Calculated properties

[PET-OMAD-S (machine-learned potential)] CuPt-ordered GaP0.5As0.5(11-20) surface, 4.0 Å thin film: surface energy = 0.62 J/m²
[HSE06@PBE] delafossite AgAlO2 (space group R-3m): calculated band gap = 2.82 eV [measured: optical gap = 3.6 eV (powder, diffuse reflectance)]
[rev-vdW-DF2] Ge2Sb2Se5 (space group P-3m1), sheet, 1 layer: cleavage energy = 0.32 J/m²
[LDA] TiTaC2(110) surface (space group P4/mmm), 6.6 Å thin film (remark: doubtful: it includes the strain energy of another functional's geometry): surface energy = 1.97 J/m²